[PBE+D3(BJ)] ordered W0.75Mo0.25Te2 [Pm, #6]: lattice constant a = 6.280 Å, lattice constant b = 3.487 Å, lattice constant c = 13.48 Å, density = 9.385 g/cm³, mean distance to the nearest neighbour = 2.743 Å, β of the conventional cell = 90.26 °
[DFT (PBE)] FeCo9 [Amm2], at 1.5 GPa: lattice constant a = 4.051 Å, lattice constant b = 2.492 Å, lattice constant c = 21.55 Å, density = 8.951 g/cm³, mean distance to the nearest neighbour = 2.476 Å, shortest distance from Fe to its first shell of neighbours = 2.489 Å
[DFT (PBE)] TaNb2V2N5 [R3m, #160], pressurized to 6 GPa: lattice constant a = 3.024 Å, lattice constant c = 37.14 Å, density = 9.122 g/cm³, mean distance to the nearest neighbour = 2.125 Å, shortest distance from Ta to its first shell of neighbours = 2.162 Å, longest distance from Ta to its first shell of neighbours = 2.163 Å
[DFT (PBEsol)] BaMoP2O8 [C2/m], +1% uniaxial strain along [001]: lattice constant a = 8.382 Å, lattice constant b = 5.248 Å, lattice constant c = 7.845 Å, density = 4.082 g/cm³, mean distance to the nearest neighbour = 1.681 Å, shortest distance from Ba to its first shell of neighbours = 2.803 Å; vs observed: BaMoP2O8 (C2/m): a = 8.211, b = 5.276, c = 7.816 Å (diffraction structure refinement, on the paper's own axes)
[PBE+D3(BJ)] VSnS3Se [P2_1/m, #11]: lattice constant a = 6.374 Å, lattice constant b = 3.472 Å, lattice constant c = 11.06 Å, density = 4.679 g/cm³, mean distance to the nearest neighbour = 2.435 Å, β of the conventional cell = 91.67 °
[DFT (PBE)] Na5Sb5P6H2 [Cm, #8]: lattice constant a = 9.888 Å, lattice constant b = 12.84 Å, lattice constant c = 6.914 Å, density = 3.533 g/cm³, mean distance to the nearest neighbour = 2.475 Å, β of the conventional cell = 102.5 °
[DFT (PBE)] Co2NiAl3 [P-3m1, #164]: lattice constant a = 4.060 Å, lattice constant c = 4.972 Å, density = 6.024 g/cm³, mean distance to the nearest neighbour = 2.476 Å
[DFT (PBEsol)] TiSi2O6 [C222]: lattice constant a = 5.154 Å, lattice constant b = 9.428 Å, lattice constant c = 5.822 Å, density = 2.349 g/cm³, mean distance to the nearest neighbour = 1.642 Å, shortest distance from Si to its first shell of neighbours = 1.618 Å
[DFT (PBEsol)] In6P5As [Cm, #8], uniaxial [001] strain of -1%: lattice constant a = 7.221 Å, lattice constant b = 12.57 Å, lattice constant c = 7.157 Å, density = 4.967 g/cm³, mean distance to the nearest neighbour = 2.541 Å, shortest distance from As to its first shell of neighbours = 2.603 Å
[DFT (PBE)] HfO2 [P4_2/nmc, #137], (001)-plane biaxial strain: -1%: lattice constant a = 3.553 Å, lattice constant c = 5.252 Å, density = 10.54 g/cm³, mean distance to the nearest neighbour = 2.054 Å, shortest distance from O to its first shell of neighbours = 2.054 Å, longest distance from O to its first shell of neighbours = 2.054 Å; vs observed: unstrained HfO2 (phase not stated): density 10.2 g/cm³
[DFT (PBEsol)] ordered Sn0.25Ge0.5Si0.25O2 [Pm, #6], uniaxial [010] strain of -4.5%: lattice constant a = 4.503 Å, lattice constant b = 2.791 Å, lattice constant c = 9.107 Å, density = 6.094 g/cm³, mean distance to the nearest neighbour = 1.851 Å, shortest distance from Si to its first shell of neighbours = 1.797 Å
[DFT (PBE)] Hg2SnSe2Te [P3m1, #156], pressurized to 1.5 GPa: lattice constant a = 4.206 Å, lattice constant c = 10.22 Å, density = 8.538 g/cm³, mean distance to the nearest neighbour = 2.930 Å, mean distance from the Hg site to its 6 nearest neighbours = 2.956 Å
[DFT (PBEsol)] tetragonal PbTiO3 [P4mm, #99], (001)-plane biaxial strain: +1.5%: lattice constant a = 3.933 Å, lattice constant c = 4.066 Å, density = 8.001 g/cm³, mean distance to the nearest neighbour = 2.012 Å, shortest distance from O to its first shell of neighbours = 1.785 Å, longest distance from O to its first shell of neighbours = 1.988 Å; vs observed: unstrained PbTiO3 (P4mm): density 7.78 g/cm³ (ceramic); unstrained PbTiO3 (tetragonal, P4mm): a = 3.897, c = 4.144 Å
[DFT (PBEsol)] SrCo2P2 [I4/mmm, #139]: lattice constant a = 3.728 Å, lattice constant c = 11.44 Å, density = 5.584 g/cm³, mean distance to the nearest neighbour = 2.380 Å; vs observed: a = 3.794, c = 11.612 Å (uncollapsed tetragonal ThCr2Si2-type, 300 K, single crystal XRD)
[DFT (PBEsol)] ordered Sn0.5Ge0.5 [P3m1, #156]: lattice constant a = 4.309 Å, lattice constant c = 14.22 Å, density = 5.560 g/cm³, mean distance to the nearest neighbour = 2.609 Å, shortest distance from Ge to its first shell of neighbours = 2.496 Å, longest distance from Ge to its first shell of neighbours = 2.642 Å
[DFT (PBE)] Au2PbSb2 [Cmcm]: lattice constant a = 3.913 Å, lattice constant b = 12.59 Å, lattice constant c = 13.02 Å, density = 8.747 g/cm³, mean distance to the nearest neighbour = 2.662 Å
[DFT (PBEsol)] TiO2 [Pnma, #62]: lattice constant a = 5.912 Å, lattice constant b = 3.719 Å, lattice constant c = 9.030 Å, density = 2.672 g/cm³, mean distance to the nearest neighbour = 1.825 Å, shortest distance from O to its first shell of neighbours = 1.771 Å; vs observed: TiO2 (tetragonal): density 4.23 g/cm³ (298 K)
[PBE+D3(BJ)] HfSnS2Se2 [P2/m]: lattice constant a = 5.917 Å, lattice constant b = 3.700 Å, lattice constant c = 6.466 Å, density = 6.093 g/cm³, mean distance to the nearest neighbour = 2.602 Å, β of the conventional cell = 91.77 °
[DFT (PBE)] HfTi2V2N5 [R3m, #160], (0001)-plane biaxial strain: -1.6%: lattice constant a = 2.975 Å, lattice constant c = 37.18 Å, density = 7.797 g/cm³, mean distance to the nearest neighbour = 2.104 Å, shortest distance from V to its first shell of neighbours = 2.071 Å, longest distance from V to its first shell of neighbours = 2.091 Å
[DFT (LDA)] KLaZr2O6 [I-42m], at 4.5 GPa: lattice constant a = 5.603 Å, lattice constant c = 8.281 Å, density = 5.831 g/cm³, mean distance to the nearest neighbour = 2.155 Å
[DFT (PBE)] LaCeCu2Sn2 [P-3m1, #164], (11-20)-plane biaxial strain: +3%: lattice constant a = 4.668 Å, lattice constant c = 8.275 Å, density = 7.018 g/cm³, mean distance to the nearest neighbour = 2.871 Å, shortest distance from La to its first shell of neighbours = 3.404 Å, longest distance from La to its first shell of neighbours = 3.555 Å
[DFT (PBE)] TaWCo6 [P-6m2, #187], FM state: lattice constant a = 5.141 Å, lattice constant c = 4.132 Å, density = 12.61 g/cm³, mean distance to the nearest neighbour = 2.495 Å
[DFT (PBE)] Ru2B3 [P6_3/mmc, #194]: lattice constant a = 2.917 Å, lattice constant c = 12.82 Å, density = 8.245 g/cm³, mean distance to the nearest neighbour = 2.055 Å; vs observed: a = 2.904, c = 12.812 Å (W2B5 type, arc-melted, X-ray powder diffraction), density 8.32 g/cm³ (hexagonal, theoretical density from lattice)
[PBE+U] Ba3CoMnO6 [R-3c]: lattice constant a = 10.13 Å, lattice constant c = 11.05 Å
[PBE+D3(BJ)] Janus PtSSe, (0001)-plane biaxial strain: +1.6%: lattice constant a = 3.736 Å, lattice constant c = 4.600 Å, density = 9.140 g/cm³, mean distance to the nearest neighbour = 2.465 Å, shortest distance from Pt to its first shell of neighbours = 2.443 Å, longest distance from Pt to its first shell of neighbours = 2.507 Å
[DFT (PBEsol)] Co3CdN [Pm-3m, #221], FM state: lattice constant a = 3.787 Å, density = 9.269 g/cm³, mean distance to the nearest neighbour = 2.051 Å; vs observed: Co3CdN (Pm-3m): a = 3.842 Å (powder XRD)
[DFT (PBE)] NiCr2Se4 [Fd-3m, #227] (remark: doubtful): lattice constant a = 10.30 Å, density = 5.817 g/cm³, mean distance to the nearest neighbour = 2.384 Å, shortest distance from Ni to its first shell of neighbours = 2.331 Å, longest distance from Ni to its first shell of neighbours = 2.331 Å
[DFT (r2SCAN)] Sr2MgGe2O7 [P-42_1m, #113], uniaxial [001] strain of +1%: lattice constant a = 8.161 Å, lattice constant c = 5.378 Å, density = 4.235 g/cm³, mean distance to the nearest neighbour = 1.904 Å, shortest distance from O to its first shell of neighbours = 1.733 Å, longest distance from O to its first shell of neighbours = 1.937 Å
[PBE+U] EuRh4B [P6/mmm, #191]: lattice constant a = 5.491 Å, lattice constant c = 7.276 Å
[DFT (PBE)] ordered Cd0.75Hg0.25S0.5Se0.5 [Pm, #6]: lattice constant a = 7.028 Å, lattice constant b = 4.306 Å, lattice constant c = 7.448 Å, density = 5.598 g/cm³, mean distance to the nearest neighbour = 2.604 Å, β of the conventional cell = 90.00 °
[DFT (PBE)] Ru5Rh [Pmm2, #25], uniaxial [100] strain of +4.5%: lattice constant a = 2.845 Å, lattice constant b = 12.78 Å, lattice constant c = 4.664 Å, density = 11.92 g/cm³, mean distance to the nearest neighbour = 2.637 Å, shortest distance from Ru to its first shell of neighbours = 2.626 Å
[DFT (PBE)] Ti3Co3Si2Ge [P-6, #174]: lattice constant a = 6.089 Å, lattice constant c = 3.702 Å, density = 6.276 g/cm³, mean distance to the nearest neighbour = 2.420 Å, shortest distance from Ti to its first shell of neighbours = 2.566 Å, longest distance from Ti to its first shell of neighbours = 3.192 Å